## tetragonal Cr$_2$V (I4/mmm)
TM results
atomic volume: 11.8 Å3/atom

## beta-CCuNS (R3m)
PBEsol results
atomic volume: 16.6 Å3/atom
experiment: CCuNS (Pbca): volume = 16.53 Å³/atom (diffraction)

## NbRh3 (Pm-3m), -1.5% biaxial strain in the (110) plane
PET-OMat-S (machine-learned potential) results
atomic volume: 14.5 Å3/atom
experiment: unstrained NbRh3 (Pm-3m): volume = 14.34 Å³/atom (diffraction)

## tetragonal AsBiMg$_2$Na$_2$ (P4mm)
HSE06 results
atomic volume: 25.8 Å3/atom

## monoclinic As$_4$S$_5$ (P2$_1$/m), at 1 GPa
HSE06+D3(BJ) results
atomic volume: 22.5 Å3/atom
experiment: As4S5 (P21/m) at ambient pressure: volume = 25.17 Å³/atom (diffraction)

## tetragonal AsLuTe (P4/nmm)
PBEsol results
atomic volume: 23.0 Å3/atom

## hexagonal Ag$_3$Au$_2$Mg$_3$ (P$\bar{6}$2m)
r2SCAN results
atomic volume: 18.1 Å3/atom

## rhombohedral Cs$_3$F$_4$Tl (R3m)
LDA results
atomic volume: 24.1 Å3/atom

## tetragonal SeTa$_2$ (P4/nmm), +2.4% uniaxial strain parallel to [100]
r²SCAN+D3(BJ) results
atomic volume: 18.8 Å3/atom
experiment: unstrained SeTa2 (P4/nmm): volume = 18.67 Å³/atom (diffraction)

## Ba4SeTe3 (Pmmm)
LDA results
atomic volume: 39.1 Å3/atom

## Sb2Te2SeS (P-1)
LDA results
atomic volume: 27.6 Å3/atom

## cubic Ba$_2$FeO$_6$Ta (Fm$\bar{3}$m)
r2SCAN results
remark: not the ground state
atomic volume: 13.4 Å3/atom

## monoclinic Ca$_2$N$_3$V (C2/c)
PBEsol results
atomic volume: 13.9 Å3/atom

## trigonal Cl$_6$Mo (P$\bar{3}$1m), at 1 GPa
HSE06+D3 results
atomic volume: 24.6 Å3/atom

## orthorhombic Au$_2$Zn (Cmc2$_1$)
PBEsol results
atomic volume: 16.4 Å3/atom

## monoclinic B$_4$LuY$_3$ (Cm)
MS-B86bl results
atomic volume: 18.0 Å3/atom

## ZrSiC2 (P63mc)
r2SCAN results
atomic volume: 13.4 Å3/atom

## orthorhombic Hg$_2$Mn$_5$S$_6$Se (Imm2)
r2SCAN results
remark: not the ground state
atomic volume: 23.8 Å3/atom

## orthorhombic Ag$_2$AuNi$_5$ (Fmm2)
HISS results
remark: doubtful
atomic volume: 14.5 Å3/atom

## trigonal S$_3$Se$_3$V$_2$Zr (P3m1)
rVV10 results
atomic volume: 20.9 Å3/atom

## tetragonal C$_4$Si$_3$Ti (P$\bar{4}$m2)
GFN1-xTB (tight binding) results
atomic volume: 11.3 Å3/atom

## orthorhombic AgNO$_3$ (P2$_1$2$_1$2)
PBEsol+D3(BJ) results
atomic volume: 12.5 Å3/atom
experiment: AgNO3 (Pbca): volume = 12.97 Å³/atom (diffraction)

## rhombohedral Al$_5$As$_4$In$_2$P$_3$ (R3m), biaxially strained by -0.5% in the (0001) plane
r2SCAN results
atomic volume: 23.1 Å3/atom

## CsScS2 (R-3m)
r2SCAN results
atomic volume: 25.9 Å3/atom